DFT results

We ran PET-OMAD-S (machine-learned potential) on ScAl4GaN6 [P3m1] and found that its elastic constant C44 is 71.16 GPa.
We ran PBEsol on Ge2 Ni1 Pd1 [Pmn2_1, No. 31] (+3.6% (001) biaxial strain, out-of-plane dimension fixed) and found that its average DOS within approximately ±0.2 eV of the Fermi level is 0.315 states/eV per atom, its elastic strain energy is 34.67 meV/atom and its average in-plane stress (tensile positive) is 9.218 GPa.
We ran PBE on O1 P2 Si2 [Cmc2_1, No. 36] and found that its electron effective mass is 0.46 mₑ.
We ran PBE on C54 TiGe2 [Fddd] (remark: doubtful: it includes the strain energy of another functional's geometry) and found that its ΔEf is -0.38 eV per atom.
When As1 Se1 Te1 Y1 [R3m, No. 160] is calculated with LDA, the ΔEf is -0.67 eV per atom.
When Re1 S1 Se1 [R3m, No. 160] is calculated with PBE (remark: doubtful: it includes the strain energy of another functional's geometry), the ΔEf is -0.17 eV per atom.
We ran optB88-vdW on a sheet of AlGaMgS4 (remark: doubtful) and found that its work function is 7.73 eV.
When C1 Ti2 [Fd-3m, No. 227] (-1.6% (110) biaxial strain) is calculated with PET-MAD-S 1.6 (machine-learned potential), the elastic strain energy is 6.490 meV/atom and the average in-plane stress (tensile positive) is -4.863 GPa.
When Al1 In1 O3 [P6_3/mmc, No. 194] is calculated with PBE, the volume is 11.2 Å3/atom.
When BaCdSi2 [Amm2] is calculated with PBEsol (remark: without LO-TO splitting), the highest phonon wavenumber at q = 0 (without LO–TO splitting) is 365 cm-1.
When Si2 Zr1 [Fm-3m, No. 225] is calculated with PET-OMat-S (machine-learned potential), the volume is 20.6 Å3/atom. As measured, Si2 Zr1 (Cmcm) has a volume of 16.71 Å³/atom (diffraction).
We ran CHGNet 0.3.0 (machine-learned potential) on trigonal Li2ZrF6 (+1% (0001) biaxial strain) and found that its volume is 11.8 Å3/atom. When unstrained Li2ZrF6 (P-31m) is measured, the volume is 11.12 Å³/atom (diffraction).
We ran LDA on Hf1 O6 Sr2 Ta1 [P4/mmm, No. 123] (at 5 gigapascals) and found that its volume is 12.7 Å3/atom.
We ran PET-OMAD-S (machine-learned potential) on Cd1 Cl1 I2 Mg2 P1 [P4/mmm, No. 123] (uniaxial [001] strain of -2%) and found that its volume is 25.4 Å3/atom.
When Cd1 O3 Si1 [C2/m, No. 12] (-4.5% (100) biaxial strain) is calculated with PBE, the electron effective mass is 0.46 mₑ.
When rock-salt HgTe [Fm-3m, No. 225] (relaxed from the rocksalt structure) is calculated with PET-OMat-S (machine-learned potential), the bulk modulus B0 is 52 GPa. Experimentally, HgTe (4-coordinated) has a bulk modulus of 42.3 GPa.
When Cd4 S1 Se1 Te2 [P3m1, No. 156] (uniaxial [0001] strain of -2%) is calculated with Stillinger-Weber (force field), the elastic strain energy is 2.838 meV/atom and the uniaxial normal stress (compression negative) is -1.504 GPa.
When cubic perovskite KNbO3 (uniaxial [111] strain of +2.4%) is calculated with PET-MAD-S 1.6 (machine-learned potential), the volume is 13.0 Å3/atom. In the lab, unstrained KNbO3 (P4mm) shows a volume of 12.98 Å³/atom (diffraction).
When Cu2 Ga1 In1 O4 [P-3m1, No. 164] is calculated with r²SCAN, the ΔEf is -1.36 eV per atom.
We ran PBE on H2 Li1 Na1 S2 [Pccm, No. 49] and found that its volume is 19.4 Å3/atom.
We ran PBE on Ba2HfPbO6 [P4/mmm] (remark: doubtful) and found that its hole effective mass mh* harmonically averaged over directions is 1.237 mₑ.
When In1 N2 P1 [P3m1, No. 156] is calculated with PBEsol, the mass per unit volume is 5.040 g cm⁻³, the mean nearest-neighbour distance is 1.801 Å, the cell parameter a is 2.967 Å, the unit-cell edge length c is 7.513 Å and the average distance from the P site to its first coordination shell is 1.546 Å.
We ran PBE on MoReB2 [I41md] and found that its mass per unit volume is 12.26 g cm⁻³, its mean nearest-neighbour distance is 2.093 Å, its cell parameter a is 3.115 Å, its unit-cell edge length c is 16.96 Å and its mean distance d_avg of the 6 nearest atoms from the Re site is 2.310 Å.
We ran MACE-MPA-0 (machine-learned potential) on HfTiO4 [Pnc2] (+1.2% biaxial strain in the (001) plane) and found that its volume is 11.7 Å3/atom.
We ran BLYP on Cu1 N2 Tl1 Zr1 [P-4m2, No. 115] and found that its calculated energy band gap is 0.00 eV.
We ran LAK on rock-salt TaC [Fm-3m, No. 225] (remark: without LO-TO splitting) and found that its highest phonon wavenumber at q = 0 (without LO–TO splitting) is 530 cm-1.
We ran PBEsol on Co2 Cu1 Fe2 Ni7 [P-4m2, No. 115] (applied [110]–[001] shear of +2.25%) and found that its magnetic moment is 1.03 μB/atom.
When ordered Ga0.875Al0.125P [P3m1, No. 156] is calculated with GFN1-xTB (tight binding), the volume is 22.4 Å3/atom.
When ordered SnS0.5Se0.5 [Pmn2_1, No. 31] (+2% (010) biaxial strain) is calculated with LDA, the elastic strain energy is 5.238 meV/atom and the average in-plane stress (tensile positive) is 1.622 GPa.
When Hf1 O6 Pb2 Zr1 [Pmm2, No. 25] is calculated with HSE06@PBE, the calculated energy band gap is 3.23 eV.
When Co3 Ir1 Si4 [R3, No. 146] (uniaxial [0001] strain of -1%) is calculated with SevenNet-0 (machine-learned potential), the elastic strain energy is 0.780 meV/atom and the uniaxial normal stress (compression negative) is -2.166 GPa.
We ran PBEsol+D3 on L12 LaSn3 (remark: doubtful) and found that its average DOS within approximately ±0.2 eV of the Fermi level is 0.567 states/eV per atom and its average band velocity magnitude at EF is 6.440 10⁵ m/s.